First-principles data

At the DFT (PBE) level, Ir2Co3Al5 (P-6m2, hexagonal) shows a crystallographic density Dx of 8.235 g/cc, an avg. NN distance rNN of 2.583 Å, a unit cell dimension a of 2.731 Å, a c-axis length of 21.73 Å and an average Ir-site bond length (12 nearest neighbors) of 2.667 Å. According to r2SCAN+rVV10, brucite-type CdH2O2 has a crystallographic density Dx of 5.006 g/cc, an avg. NN distance rNN of 1.238 Å, a unit cell dimension a of 3.511 Å, a c-axis length of 4.551 Å and an average Cd-site bond length (6 nearest neighbors) of 2.311 Å. As measured, it has a density of 4.79 g/cm³ (given as specific gravity) and a = 3.47 Å (brucite). According to DFT (PBEsol), rock-salt titanium nitride (Fm-3m, cubic) (ε_biax = +1% in the (110) plane) has a crystallographic density Dx of 5.430 g/cc, an avg. NN distance rNN of 2.110 Å, a smallest first-neighbour distance of nitrogen of 2.110 Å, a longest N bond length in the first coordination shell of 2.126 Å and an out-of-plane strain normal to (110) of -0.596 %. In experiments on unstrained TiN (cubic (fcc), Fm-3m), the density is 5.4 g/cm³. At the DFT (PBEsol) level, HfPtSi (Pnma, orthorhombic) shows a crystallographic density Dx of 14.12 g/cc, an avg. NN distance rNN of 2.546 Å, a unit cell dimension a of 6.520 Å, a b-axis lattice constant of 3.867 Å, a c-axis length of 7.496 Å and an average Pt-site bond length (6 nearest neighbors) of 2.615 Å. In the lab, it shows a = 6.55, b = 3.881, c = 7.505 Å (quoted from experiment, on the paper's own axes). At the DFT (PBEsol) level, GaAlNAs (P3m1, trigonal) shows a crystallographic density Dx of 4.673 g/cc, an avg. NN distance rNN of 2.060 Å, a unit cell dimension a of 3.567 Å, a c-axis length of 5.987 Å and an average As-site bond length (4 nearest neighbors) of 2.374 Å. At the DFT (PBEsol) level, ZrTaSi2 (Pmc2_1, orthorhombic) shows a crystallographic density Dx of 8.494 g/cc, an avg. NN distance rNN of 2.531 Å, a unit cell dimension a of 3.753 Å, a b-axis lattice constant of 5.122 Å, a c-axis length of 6.679 Å and an average Ta-site bond length (7 nearest neighbors) of 2.693 Å. According to DFT (PBE), RuIr (Pm-3m, cubic) has a crystallographic density Dx of 16.60 g/cc, an avg. NN distance rNN of 2.671 Å, a unit cell dimension a of 3.084 Å and a closest interatomic contact involving ruthenium of 2.671 Å. According to DFT (PBEsol), Ba2CaNb3O9 (Cmmm) has a crystallographic density Dx of 6.179 g/cc, an avg. NN distance rNN of 2.181 Å, a unit cell dimension a of 5.735 Å, a b-axis lattice constant of 17.14 Å, a c-axis length of 4.032 Å and an average Nb-site bond length (6 nearest neighbors) of 2.022 Å. According to rev-vdW-DF2, Re4STe7 (P3m1) has a crystallographic density Dx of 9.411 g/cc, an avg. NN distance rNN of 2.658 Å, a unit cell dimension a of 3.586 Å, a c-axis length of 26.47 Å and an average Re-site bond length (6 nearest neighbors) of 2.670 Å. According to DFT (PBEsol), ZrSiC2 (P6_3mc, hexagonal) has a crystallographic density Dx of 4.540 g/cc, an avg. NN distance rNN of 1.970 Å, a unit cell dimension a of 3.284 Å, a c-axis length of 11.23 Å and an average Zr-site bond length (4 nearest neighbors) of 2.141 Å. At the DFT (PBEsol) level, Sn2CSi5 (Cmm2, orthorhombic) shows a crystallographic density Dx of 4.006 g/cc, an avg. NN distance rNN of 2.203 Å, a unit cell dimension a of 7.606 Å, a b-axis lattice constant of 7.743 Å, a c-axis length of 5.488 Å and an average C-site bond length (4 nearest neighbors) of 2.134 Å. At the DFT (PBEsol) level, LiCaSn2 (F-43m, cubic) shows a crystallographic density Dx of 4.657 g/cc, an avg. NN distance rNN of 3.205 Å, a unit cell dimension a of 7.403 Å and an average Sn-site bond length (8 nearest neighbors) of 3.205 Å. According to DFT (PBE), LiPd2Zn (Fm-3m, cubic) has a crystallographic density Dx of 8.579 g/cc, an avg. NN distance rNN of 2.617 Å, a unit cell dimension a of 6.044 Å and an average Zn-site bond length (8 nearest neighbors) of 2.617 Å. According to DFT (PBE), Cd4SSeTe2 (P3m1, trigonal) (P3m1 ordered phase, 10% dissimilar pairs) has a crystallographic density Dx of 5.299 g/cc, an avg. NN distance rNN of 2.707 Å, a unit cell dimension a of 4.489 Å and a c-axis length of 29.30 Å. At the DFT (PBE) level, willemite-II silicon nitride ([001] axis strained uniaxially by +1.5%) shows a crystallographic density Dx of 3.396 g/cc, an avg. NN distance rNN of 1.757 Å, a smallest first-neighbour distance of silicon of 1.756 Å, a longest Si bond length in the first coordination shell of 1.760 Å and a mean transverse strain ε_trans of -0.513 %. Experiment gives unstrained Si3N4 (β, P63/m) a density of 3.1 g/cm³ (ceramic, hot-pressed). According to DFT (PBEsol), ZrTa2N3 (P-3m1, trigonal) has a crystallographic density Dx of 12.59 g/cc, an avg. NN distance rNN of 2.199 Å, a unit cell dimension a of 3.139 Å, a c-axis length of 7.655 Å and an average Ta-site bond length (6 nearest neighbors) of 2.190 Å. At the r2SCAN meta-GGA level, LaZn3Si2 (P6/mmm, hexagonal) (relaxed from P63/m) shows a crystallographic density Dx of 5.975 g/cc, an avg. NN distance rNN of 2.684 Å, a unit cell dimension a of 5.595 Å, a c-axis length of 4.011 Å and a closest interatomic contact involving zinc of 2.575 Å. At the DFT (PBE) level, TaMoO4 (Cmmm, orthorhombic) shows a crystallographic density Dx of 7.841 g/cc, an avg. NN distance rNN of 2.029 Å, a unit cell dimension a of 6.738 Å, a b-axis lattice constant of 6.828 Å, a c-axis length of 3.138 Å and an average Mo-site bond length (6 nearest neighbors) of 2.089 Å. At the PBE+D3(BJ) level, CuBrI (P-4m2) shows a crystallographic density Dx of 5.322 g/cc, an avg. NN distance rNN of 2.458 Å, a unit cell dimension a of 3.805 Å, a c-axis length of 11.65 Å and an average Cu-site bond length (4 nearest neighbors) of 2.458 Å. At the DFT (PBEsol) level, NbN (Fm-3m) shows a crystallographic density Dx of 8.449 g/cc, an avg. NN distance rNN of 2.190 Å, a unit cell dimension a of 4.380 Å and an average Nb-site bond length (6 nearest neighbors) of 2.190 Å. When it is measured, the density is 8.41 g/cm³ (fcc, from lattice parameter) and a = 4.41 Å (NaCl type (B1)). At the DFT (PBE) level, Pt3Ir5Si8 (Cm, monoclinic) shows a crystallographic density Dx of 12.41 g/cc, an avg. NN distance rNN of 2.414 Å, a unit cell dimension a of 12.29 Å, a b-axis lattice constant of 7.014 Å, a c-axis length of 5.497 Å and a conventional unit cell angle β of 90.46 °. At the DFT (PBEsol) level, MnFePtNi (P4mm, tetragonal) shows a crystallographic density Dx of 12.05 g/cc, an avg. NN distance rNN of 2.527 Å, a unit cell dimension a of 2.676 Å, a c-axis length of 7.015 Å and an average Pt-site bond length (12 nearest neighbors) of 2.672 Å. According to DFT (PBE), Ge3HfF10 (Pmmm) has a crystallographic density Dx of 5.575 g/cc, an avg. NN distance rNN of 2.260 Å, a unit cell dimension a of 3.684 Å, a b-axis lattice constant of 6.550 Å, a c-axis length of 7.236 Å and a mean radius of the first coordination shell around the germanium site of 2.589 Å. According to DFT (PBE), Zn2Cd2Se3Te (Pmm2, orthorhombic) has a crystallographic density Dx of 5.332 g/cc, an avg. NN distance rNN of 2.570 Å, a unit cell dimension a of 4.270 Å, a b-axis lattice constant of 8.593 Å, a c-axis length of 6.112 Å and an average Zn-site bond length (4 nearest neighbors) of 2.555 Å.